Computed values

Formula & Space group & Case & Method & Result & experimental value \\
\hline
Sm$_{2}$MnN$_{3}$ & Immm & - & PBE & ρ$_{calc}$ 8.03 g cm⁻³; formation energy ΔE$_{cp}$ relative to the most competing phases -36 meV/atom; total DOS at the Fermi energy 0.48 per eV per atom & - \\
Mg$_{2}$Ni$_{3}$O$_{5}$ & R$\bar{3}$m & - & r²SCAN & ρ$_{calc}$ 5.54 g cm⁻³; cohesive energy E$_{c}$ 5.05 eV/atom & - \\
Ba$_{2}$MnTeO$_{6}$ & Fm$\bar{3}$m & - & PBE & cell volume per atom 14.1 Å3/atom & volume 13.84 Å³/atom (100 K, diffraction) \\
NaLaNiRhO6 & Cm & - & r²SCAN & ρ$_{calc}$ 6.14 g cm⁻³; formation energy ΔE$_{cp}$ relative to the most competing phases 102 meV/atom; cohesive energy E$_{c}$ 4.93 eV/atom & - \\
half-Heusler ZrPdPb & F$\bar{4}$3m & - & r²SCAN & ρ$_{calc}$ 10.07 g cm⁻³; formation energy ΔE$_{cp}$ relative to the most competing phases -105 meV/atom; cohesive energy E$_{c}$ 4.83 eV/atom & - \\
C5H3NCl4 & Cm & - & r²SCAN+D4 & ρ$_{calc}$ 1.68 g cm⁻³; formation energy ΔE$_{cp}$ relative to the most competing phases 262 meV/atom & - \\
Cr$_{3}$Hf$_{2}$Ta$_{2}$O$_{12}$ & C2/m & - & PBE & magnetization M 0.00 μB per atom & - \\
Na$_{3}$TiCl$_{6}$ & P2$_{1}$/c & - & PBE & ρ$_{calc}$ 2.29 g cm⁻³; formation energy ΔE$_{cp}$ relative to the most competing phases 28 meV/atom; cohesive energy E$_{c}$ 3.46 eV/atom & - \\
D019 MoRh$_{3}$ & - & - & PBE & cell volume per atom 14.3 Å3/atom & volume 14.02 Å³/atom (diffraction) \\
Fe2SiO6 & P312 & element: Fe & r²SCAN, contact part & Fermi contact hyperfine field at Fe 27.7 T & - \\
LiCr$_{2}$O$_{4}$ & C2/m & - & r²SCAN & E$_{f}$ -2.30 eV/atom & - \\
Sr$_{4}$Cu$_{5}$O$_{10}$ & P$\bar{1}$ & - & r²SCAN+rVV10 & largest local moment 0.62 μB; saturation magnetization 0.00 T; min(E$_{non}$-FM) − E$_{FM}$ -7 meV per magnetic atom & - \\
OsC2O2Cl2 & C2/c & - & r²SCAN+rVV10 & cell volume per atom 17.9 Å3/atom & - \\
RbAlSi & P63/mmc & - & r²SCAN+rVV10 & cell volume per atom 30.0 Å3/atom & - \\
Cs$_{2}$HgPb & I$\bar{4}$2m & - & r²SCAN+rVV10 & cell volume per atom 51.3 Å3/atom & - \\
Rb$_{5}$K$_{4}$I$_{9}$ & P4/m & - & r²SCAN+rVV10 & E$_{f}$ -1.64 eV/atom & - \\
Fe$_{2}$OF$_{4}$ & P$\bar{1}$ & - & r²SCAN+U & calculated electronic band gap 2.84 eV & - \\
Cr2Ti3Nb2O13 & P2/m & - & r²SCAN+U & magnetization M 0.00 μB per atom & - \\
CaLuIr3Si & R-3m & - & r²SCAN & magnetization M 0.00 μB per atom & - \\
HgHf(PO4)2 & C2/m & - & HSE06 & cell volume per atom 15.7 Å3/atom & - \\
K$_{2}$B$_{11}$C & I4mm & - & r²SCAN & cell volume per atom 10.3 Å3/atom & - \\
Cs2C7N10 & P1 & - & r²SCAN+rVV10 & calculated electronic band gap 2.37 eV & - \\
cubic perovskite CsCdCl$_{3}$ & - & - & r²SCAN & ρ$_{calc}$ 4.02 g cm⁻³; formation energy ΔE$_{cp}$ relative to the most competing phases -20 meV/atom; cohesive energy E$_{c}$ 2.92 eV/atom & CsCdCl3 (P63/mmc): density 3.96 g/cm³ (single crystal, measured density) \\
AgCuCl$_{2}$ & R3m & - & r²SCAN+rVV10 & cell volume per atom 20.2 Å3/atom & - \\
GdNiC$_{2}$ & Amm2 & - & r²SCAN & E$_{f}$ -0.39 eV/atom & - \\
NaRh2As2 & I4/mmm & - & r²SCAN+rVV10 & cell volume per atom 18.8 Å3/atom & - \\
V$_{6}$SeS$_{11}$ & Pm & - & r²SCAN+rVV10 & largest local moment 1.03 μB & - \\
Sr$_{5}$Cu$_{2}$F$_{12}$ & C2/m & - & r²SCAN+rVV10 & magnetization M 0.00 μB per atom & - \\
La$_{3}$Bi$_{5}$Se$_{12}$ & Cm & - & r²SCAN+rVV10 & E$_{f}$ -1.08 eV/atom & - \\
Zr$_{2}$FeAl$_{3}$ & R$\bar{3}$m & - & r²SCAN & calculated electronic band gap 0.00 eV & - \\
ThFeGe & I4$_{1}$md & - & r²SCAN & spin polarisation of the current along its most favourable direction 47 %; largest altermagnetic band splitting 0.61 eV; average altermagnetic spin splitting 0.096 eV; altermagnetic (AM) stabilisation energy ΔE = min(E$_{non}$-AM) − min(E$_{AM}$) 35.7 meV per magnetic atom & - \\
strontium manganese tungsten oxide (Sr2MnWO6) & C2/c, #15 & - & r²SCAN & cell volume per atom 12.8 Å3/atom & Sr2MnWO6 (P21/c): volume 12.92 Å³/atom (diffraction) \\